Calculated properties

When a thin (0001)-oriented layer of Ir2Ni (around 13 Å thick, {111} surface in the parent cubic setting, substitutional Pd on the outermost Ir sites) is calculated with DFT-PBEsol, the DOS within ~0.2 eV of EF is 1.435 states/eV per atom, the DOS spin polarization near EF is -32.49 % and the largest on-site spin moment is 0.532 μB.
We ran PET-OMat-S (machine-learned potential) on orthorhombic VTaSe4(100) surface in Cmmm, orthorhombic (film 8.7 angstroms in thickness) and found that its surface energy per unit area is 0.22 J/m².
We ran HSE06@PBE on monoclinic ordered Hf0.5Zr0.5O2(010) surface in P2_1/m, monoclinic (film 7.1 angstroms in thickness) and found that its computed Eg^dir is 5.450 eV.
We ran DFT-PBE on a neutral Se interstitial in WMoSSe3 in Cm (24-atom cell, from the pure elements) (remark: doubtful: it includes the strain energy of another functional's geometry) and found that its energy of formation is 4.16 eV.
We ran DFT-PBEsol on cubic La4PN3 in Pm-3m, cubic (remark: doubtful: it includes the strain energy of another functional's geometry) and found that its enthalpy of mixing ΔH_mix from the Fm-3m end members LaN and LaP is 242.5 meV atom⁻¹.
We ran DFT-PBE on orthorhombic AuCuSn2(010) surface in Imm2, orthorhombic (film 15.8 angstroms in thickness) and found that its surface energy per unit area is 0.92 J/m².
We ran DFT (LDA) on rhombohedral ZnGeN2(11-20) surface in R3m, rhombohedral (film 9.5 angstroms in thickness) (remark: doubtful: it includes the strain energy of another functional's geometry) and found that its surface energy per unit area is 1.52 J/m².
When a (110) film of AlAs (about 14 Å thick, with Sb for the outermost As) is calculated with DFT-PBE, the IP is 4.71 eV.
We ran DFT-PBEsol on neutral V_Sn in orthorhombic AuSn in Cmcm, orthorhombic (32-atom supercell at -1.5% (11-20) epitaxial strain) and found that its average outward displacement of the defect's nearest neighbors is 0.030 Å and its maximum host-atom displacement is 0.155 Å.
When the (10-10) surface of cinnabar-type HgSe in P3121 (13.5 Å film) is calculated with DFT-HSE06, the computed Eg^dir is 1.693 eV. As measured, bulk HgSe (F-43m) has a band gap of 0.0 eV (zero-gap material).
We ran DFT-PBE on neutral Ge_Si (site 1 of 2) in trigonal Ge3Si2C3 in P3m1, trigonal (32-atom simulation cell) and found that its DOS within ~0.4 eV of EF is 0.128 states/eV per atom.
When rhombohedral ordered PdSe1.75S0.25 in R3, rhombohedral is calculated with PET-OMat-S (machine-learned potential), the Hill shear modulus is 13.04 GPa, the isotropic Young's modulus in the Voigt–Reuss–Hill (VRH) scheme is 37.08 GPa, the maximum phonon frequency at Γ (simulation cell) is 303.7 1/cm, the polycrystalline Poisson's ratio ν (Hill average) is 0.422, the aggregate compressional wave velocity VP is 3.740 km s⁻¹ and the speed of sound (shear waves, polycrystal) is 1.375 km s⁻¹.
We ran AM05 on cubic ZrNF(110) surface in F-43m, cubic (film 5.5 angstroms in thickness) and found that its IP is 4.65 eV.
We ran DFT-r2SCAN on antifluorite K2Te(111) surface (film 4.8 angstroms in thickness) and found that its computed Eg^dir is 2.593 eV.
We ran HSE06@PBE on the (110) surface of zinc-blende SiGe in F-43m (3.9 Å film, hydrogen-capped) and found that its electron affinity χ is 2.53 eV.
We ran DFT-HSE06 on rock-salt SnTe (remark: doubtful: the step to a band edge, which was taken from another method's bands, may not hold here) and found that its computed energy gap between occupied and unoccupied states is 0.000 eV.
We ran DFT-PBEsol on neutral V_N (next to 4 Sc and 2 Y) in tetragonal YSc4N5 in I4/m, tetragonal (40-atom simulation cell) (remark: doubtful) and found that its total spin moment ms of the cell is 0.097 μB and its largest on-site spin moment is 0.003 μB.
When the (11-20) surface of GeSb2Se4 in R-3m (9.6 Å film) is calculated with DFT-r2SCAN (remark: doubtful: the cell's symmetry or starting geometry may have kept it from a lower structure), the work function Φ is 4.97 eV.
We ran DFT-PBE on neutral Ge_i in monoclinic ordered Ge0.2Si0.8 in C2/m, monoclinic (30-atom simulation cell) and found that its maximum host-atom displacement is 0.170 Å.
We ran DFT-r2SCAN on NaAlO2 in P41212 and found that its atomic volume is 12.4 Å^3/atom.
We ran DFT-PBE on a thin (10-10)-oriented layer of Sc2Al (t ≈ 13 Å, outermost Sc atoms replaced with Mg) and found that its work function Φ is 4.26 eV.
We ran DFT-PBE on orthorhombic Ga2Al2Sb3As in Fmm2, orthorhombic and found that its crystal density is 4.633 g/cm^3, its mean nearest-neighbor separation is 2.580 Å, its lattice parameter a is 8.632 Å, its lattice constant b is 8.638 Å, its c is 12.18 Å and its average distance from Sb to its 4 nearest neighbors is 2.685 Å.
When neutral V_Al in rhombohedral ScBi2AlO6 in R3, rhombohedral (40-atom simulation cell) is calculated with r2SCANh (remark: doubtful), the total spin moment ms of the cell is 1 μB.
We ran DFT-PBEsol on Nb substituting for Hf in a sheet of HfSeTe (8.33% Nb) (remark: doubtful) and found that its work function Φ is 4.87 eV.
We ran DFT-PBEsol on corundum-type In2O3(0001) surface (film 9.8 angstroms in thickness) and found that its IP is 6.48 eV. In experiments on In2O3 (Ia-3), the ionisation energy is 8.15 eV.
We ran DFT-PBE on neutral V_Al (site 1 of 4) in orthorhombic TiTaAl4 in Imma, orthorhombic (24-atom simulation cell) and found that its DOS within ~0.4 eV of EF is 0.497 states/eV per atom.
When tetragonal BaPbTi2O6 in I4mm, tetragonal is calculated with MACE-MPA-0 (machine-learned potential), the formation energy from the elements is -2.85 eV atom⁻¹.
We ran PET-OMAD-S (machine-learned potential) on Sn_Ga in orthorhombic Ga in Cmce, orthorhombic (1-in-32 replacement) and found that its energy of substitution is 0.25 eV.
When trigonal WMo3STe7 in P3m1, trigonal is calculated with rev-vdW-DF2, the lattice parameter a is 3.488 Å and the c is 27.68 Å.
We ran DFT-PBE on rhombohedral Ni3S2 and found that its atomic volume is 13.5 Å^3/atom. As measured, it has a volume of 13.50 Å³/atom (diffraction).
We ran MACE-MPA-0 (machine-learned potential) on a neutral Au vacancy in PdAu in R-3m (under +0.75% of biaxial strain in the (0001) plane ({111} on the underlying cubic axes), 32-atom cell, Pd-rich) and found that its energy of formation is 0.84 eV.
When Sr_La in trigonal LaLuO2S in P3m1, trigonal (ε_biaxial = +1.5%, strain plane (0001) in the ordered-cell basis, doping level 1/7) is calculated with DFT-PBE, the total spin moment ms of the cell is 0.999 μB and the largest on-site spin moment is 0.148 μB.